Computed values

Calculations on GeTi2O6 (space group C2, No. 5) with MACE-MPA-0 (machine-learned potential) yield a bulk modulus of 19 GPa.
With r2SCAN+D3(BJ), we obtain for Cd2STe (space group P3m1, No. 156) a calculated smallest direct gap of 0.526 eV.
Calculations on HfZr5Au2Ag (space group Fmm2) (+1.5% biaxial strain in the (001) plane) with r2SCAN yield a calculated band gap of 0.00 eV.
Calculations on GePb3C3Sn (space group Pm, No. 6) (+2% biaxial strain in the (100) plane) with PBE yield a density of states within about 0.2 eV of the Fermi level of 0.223 states/eV per atom, an energy relative to the unstrained cell of 7.240 meV/atom and a mean in-plane stress, positive in tension of 2.525 GPa.
Calculations on CrNbP8 (space group C2, No. 5) with AM05 yield a density of states within about 0.2 eV of the Fermi level of 0.272 states/eV per atom.
With rSCAN, we obtain for breithauptite (nickel monoantimonide) a density of states within about 0.2 eV of the Fermi level of 0.448 states/eV per atom and a mean Fermi velocity of 6.725 10⁵ m/s.
With PET-OMat-S (machine-learned potential), we obtain for RhCo (space group Pm) a volume of 12.7 Å³ per atom.
With PBEsol, we obtain for LiKSe (space group P4/nmm, No. 129) (-0.8% uniaxial strain along [100]) a lowest optical phonon at the zone centre (negative if imaginary) of 90.84 cm⁻¹, a mean electronic relative permittivity of 4.127 and a long-wavelength refractive index (mean over directions) of 2.031.
Calculations on magnesium metagermanate (space group Cm, No. 8) (+1% uniaxial strain along [100]) with r2SCAN yield an electron effective mass of 0.30 electron masses.
Calculations on Cu3Zn2O5 (space group R-3m) with PBE yield a magnetic moment of 0.01 μB per atom.
Calculations on SnZn3Hf4O12 (space group Im-3) (+0.8% uniaxial strain along [110]) with PBEsol yield an energy relative to the unstrained cell of 0.438 meV/atom and a uniaxial stress, positive in tension of 1.638 GPa.
Calculations on rutile hafnium(IV) oxide with PBEsol yield a volume of 12.4 Å³ per atom. Measurements on HfO2 (P21/c) find a volume of 11.53 Å³/atom (diffraction).
With PBE+D3(BJ), we obtain for GaInS2 (space group P-6m2, No. 187) a volume of 23.8 Å³ per atom.
With CHGNet 0.3.0+D3(BJ) (machine-learned potential), we obtain for AlBNP (space group P-6m2) (+2% uniaxial strain along [11-20], other dimensions held) an energy relative to the unstrained cell of 2.443 meV/atom and a uniaxial stress, positive in tension of 5.263 GPa.
With PBE, we obtain for MoSnLi2O6 (space group R3, No. 146) (remark: without LO-TO splitting) a highest zone-center phonon of 800 cm⁻¹.
Calculations on lanthanum scandium oxide (space group I4/mcm, No. 140) with PBE yield an electron effective mass of 0.89 electron masses.
With PBE0@PBE, we obtain for tungsten(IV) sulfide (space group P63/mmc, No. 194) a calculated smallest direct gap of 2.995 eV. When it is measured, the smallest direct gap is 1.97 eV (roughly, as the A exciton's energy, at an unstated temperature, by spectroscopic ellipsometry, on exfoliated multilayer flakes).
With PBE+D3(BJ), we obtain for CaSbSe3 (space group R-3, No. 148) a density of 4.595 g/cm³, a mean distance to the nearest neighbour of 2.604 Å, a lattice constant a of 6.947 Å, a lattice constant c of 20.69 Å and a mean distance from the Ca site to its 6 nearest neighbours of 2.981 Å.
Calculations on Pd3Nb2Se8 (space group Pbam) (at 1.5 GPa) with PBEsol yield a lattice constant a of 10.39 Å, a lattice constant b of 14.89 Å, a lattice constant c of 3.522 Å, a density of 6.929 g/cm³, a mean distance to the nearest neighbour of 2.463 Å and a shortest distance from Pd to its first shell of neighbours of 2.407 Å.
Calculations on CuInCs2O2 (space group C2/m, No. 12) (on the lattice of Cs2AgCuO2) with PBEsol yield a bulk modulus of 19 GPa.
With rSCAN, we obtain for LaAgO3 (space group Pm-3m) (at 15 GPa) a volume of 12.4 Å³ per atom.
Calculations on MoTi5C6 (space group C2/m, No. 12) with LDA (remark: doubtful: it includes the strain energy of another functional's geometry) yield a formation energy of -0.84 eV per atom.
Calculations on Zn3PSb (space group Pmm2, No. 25) (+1.2% biaxial strain in the (001) plane) with MACE-MPA-0 (machine-learned potential) yield a volume of 22.0 Å³ per atom.
With r2SCAN, we obtain for AlRuBi2O6 (space group Fm-3m, No. 225) (remark: doubtful) a largest spin moment on one atom of 0.858 μB.
Calculations on Ti2Hf2C3N (space group R-3m, No. 166) with PET-OMAD-S (machine-learned potential) yield a lowest optical phonon at the zone centre (negative if imaginary) of 96.67 cm⁻¹.
Calculations on PtMnCs2I6 (space group P-3m1, No. 164) with PBE yield a density of 5.114 g/cm³, a mean distance to the nearest neighbour of 3.120 Å, a lattice constant a of 8.307 Å, a lattice constant c of 6.939 Å and a mean distance from the Pt site to its 6 nearest neighbours of 2.856 Å.
With PBE, we obtain for a two-dimensional structure of SnNiO2Cl2 (remark: doubtful) a work function of 4.74 eV.
With PBE, we obtain for Ta2GeSi3 (space group Amm2, No. 38) a volume of 15.1 Å³ per atom.
Calculations on PdSr2O3 (space group Immm, No. 71) with HSE06@PBE yield a calculated smallest direct gap of 2.234 eV.
With PBEsol, we obtain for Mg2SSe (space group P-4m2) (-1% biaxial strain in the (001) plane) a volume of 24.2 Å³ per atom.
With PET-OMat-S (machine-learned potential), we obtain for VTaN2 (space group P4/mmm, No. 123) a volume of 10.0 Å³ per atom.
With LAK, we obtain for rhombohedral bismuth iron oxide (space group R3c, No. 161) (remark: doubtful: it includes the strain energy of another functional's geometry) a formation energy of -1.63 eV per atom.